Computed values

rhombohedral F5HfNa in R-3 | r²SCAN | volume 12.4 Å³/atom
cubic BrIn in Pm-3m | r2SCAN+rVV10 | volume 30.2 Å³/atom; vs measured: BrIn (Cmcm): volume = 32.67 Å³/atom (diffraction)
tetragonal B2CIr2Pu in I4/mmm | LDA | depth of absorption at 30.4 nm by TDDFT 15.2 nm | depth of absorption at 58.4 nm by TDDFT 6.3 nm | reflectance at 30.4 nm by TDDFT 2.23 % | reflectance at 58.4 nm by TDDFT 17.5 %
MgSbSe2I in C2/m | r2SCAN+rVV10 | density 5.19 g/cm³ | cohesive energy 3.12 eV/atom
orthorhombic GaPd2Sb in Pmn21 | r²SCAN | density 8.96 g/cm³ | energy above competing phases 220 meV/atom | cohesive energy 3.72 eV/atom | states at Fermi level 0.41 per eV per atom
rhombohedral Li4Mg2N2O in R3m | r2SCAN+rVV10 | theoretical band gap 1.81 eV
orthorhombic Mg2Se4Sn in Pnma | HSE06 | theoretical least direct gap 2.40 eV | density 4.52 g/cm³
CdSn3P8 in R-3, (11-20) surface | PBEsol | surface energy 0.56 J/m2
NiIr5 in P-6m2 | r2SCAN+rVV10 | density 20.80 g/cm³ | cohesive energy 7.11 eV/atom | states at Fermi level 0.893 per eV per atom
Tl2MgO2 in R-3m | rev-vdW-DF2 | volume 17.2 Å³/atom
3R-CuInO2 | r²SCAN | mean electron mass 0.51 m_e
LaGa4 in I4/mmm | linear response in PBEsol | electron-phonon coupling λ 0.48
rhombohedral AlCoO6Y2 in R-3 | PET-OMAD, quasi-harmonic to first order, on a structure that the potential relaxed and DFT didn't | mean linear thermal expansion at 300 K by a learned potential 11.6 10⁻⁶/K | mean Grüneisen parameter at 300 K by a learned potential 2.22 | thermal pressure coefficient at 300 K by a learned potential 6.89 MPa/K | thermal expansion along a at 300 K by a learned potential 1.2 10⁻⁶/K | thermal expansion along b at 300 K by a learned potential 1.2 10⁻⁶/K | thermal expansion along c at 300 K by a learned potential 32.6 10⁻⁶/K
rhombohedral H5Ti2 in R-3m | PBEsol | logarithmic mean energy of the phonons that couple 21.2 meV | London penetration depth without defects 61 nm | coherence length without defects 720 nm | product of λ and the phonons' mean square energy 685 meV²
trigonal B2NaO6Rb2Y in P-3m1 | HSE06 | volume 14.0 Å³/atom
Tl2MgF4 in I4/mmm | r²SCAN | bulk modulus 44 GPa | shear modulus 10 GPa | Young's modulus 27 GPa
trigonal CHo2N2O2 in P-3m1 | r²SCAN | bulk modulus 138 GPa
monoclinic LaPS3Se in P21/c | r2SCAN+rVV10 | energy of formation -1.25 eV/atom
rhombohedral As2Ca4Ga2S3 in R3m | r²SCAN | net moment 0.00 μB/atom
rhombohedral BBaC3N3 in R-3c | r²SCAN | electronic permittivity 3.95 | lowest optical vibration at Γ 72 cm⁻¹ | highest vibration at Γ, with the longitudinal shift 2168 cm⁻¹
Ca2PbMoO6 in Pc | r²SCAN | net moment 0.00 μB/atom
orthorhombic AlF4K in Ima2 | HSE06 | theoretical least direct gap 9.41 eV
defect chalcopyrite Al2CdTe4, wavelength: 2090 | at 2090 nm, r2SCAN carried to HSE06's gap by Miller's rule | largest phase-matched effective d at 2090 nm 0.00 pm/V | phase-matched d²/n³ at 2090 nm 0.00 pm²/V² | powder's d at 2090 nm 31.54 pm/V | largest d for like polarisations at 2090 nm 43.09 pm/V
rhombohedral SmTh in R-3m | r²SCAN | volume 32.7 Å³/atom